| Formula | Symmetry | Case | lab value | Functional | Cell volume per atom [Å3/atom] |
|---|---|---|---|---|---|
| zinc telluride (ZnTe) | - | biaxial ε_∥ = +1.2%, (001) plane | unstrained ZnTe (F-43m): volume = 28.22 Å³/atom (diffraction) | Stillinger-Weber (force field) | 28.7 |
| Fe2NiCu | Cm | - | - | DFT-LDA | 10.5 |
| RhMn | Pm-3m | - | volume = 14.10 Å³/atom (diffraction) | DFT (PBEsol) | 13.3 |
| argutite (germanium dioxide) | - | - | volume = 9.20 Å³/atom (diffraction) | PW91 | 9.8 |
| silver chromium disulfide (AgCrS2) | R3m | ε_[1-100] = +1.5%, uniaxial | unstrained AgCrS2 (R3m): volume = 18.11 Å³/atom (diffraction) | SevenNet-0 (machine-learned potential) | 18.7 |
| orthorhombic tungsten diphosphide | - | biaxial ε_∥ = -2.4%, (001) plane | unstrained WP2 (Cmc21): volume = 14.64 Å³/atom (diffraction) | PET-MAD-S 1.6 (machine-learned potential) | 14.3 |
| CoFe | Pm-3m | - | volume = 11.66 Å³/atom (diffraction) | WC | 11.1 |
| tetragonal YC2 | I4/mmm | +2% biaxial strain in the (100) plane | unstrained YC2 (I4/mmm): volume = 13.95 Å³/atom (diffraction) | MACE-MPA-0 (machine-learned potential) | 14.4 |
| Heusler TiFe2Sn | Fm-3m | biaxial ε_∥ = +1%, (001) plane | unstrained TiFe2Sn (Fm-3m): volume = 14.01 Å³/atom (diffraction) | DFT (PBE) | 13.9 |
| Ti4Hf4CN7 | Amm2 | P = 5 GPa | - | SevenNet-l3i5 (machine-learned potential) | 10.6 |
| YScGa2O6 | P21/c | - | - | MACE-MPA-0 (machine-learned potential) | 12.2 |
| L12 SnNi3 | Pm-3m | - | volume = 13.03 Å³/atom (diffraction) | DFT-LDA | 12.1 |
| In2GaYN4 | Pm | -2% uniaxial strain along [001] | - | SevenNet-l3i5 (machine-learned potential) | 15.3 |
| HfZr2GeSe8 | R3m | P = 4 GPa | - | DFT (PBEsol) | 20.4 |
| titanium disulfide (TiS2) | P-3m1 | biaxial ε_∥ = +1.2%, (0001) plane | unstrained TiS2 (P-3m1): volume = 18.96 Å³/atom (diffraction) | PBE+D3(BJ) | 18.3 |
| In4AsSb3 | P-4m2 | - | - | DFT (PBEsol) | 33.0 |
| Na3Ag2 | P4/mmm | - | - | DFT (PBEsol) | 24.0 |
| InGa4Sb5 | R3m | - | - | PET-OMat-S (machine-learned potential) | 31.3 |
| zinc-blende AlAs | F-43m | -2.4% uniaxial strain along [001] | unstrained AlAs (F-43m): volume = 22.67 Å³/atom (diffraction) | GFN1-xTB (tight binding) | 21.6 |
| WMo3 | P2/m | ε_[100] = +4.5%, uniaxial | - | DFT (PBEsol) | 15.7 |
| WMoO6 | P4cc | biaxial ε_∥ = +1%, (110) plane | - | DFT (PBEsol) | 13.8 |
| 4H-ZnS | P63mc | started as P63mc | volume = 19.81 Å³/atom (4-layer polytype, diffraction) | Stillinger-Weber (force field) | 19.7 |
| Ti3Nb2N5 | Immm | +2% biaxial strain in the (001) plane | - | PET-MAD-S 1.6 (machine-learned potential) | 10.2 |
| PbSi4Ge5 | I-4m2 | - | - | DFT (PBE) | 23.9 |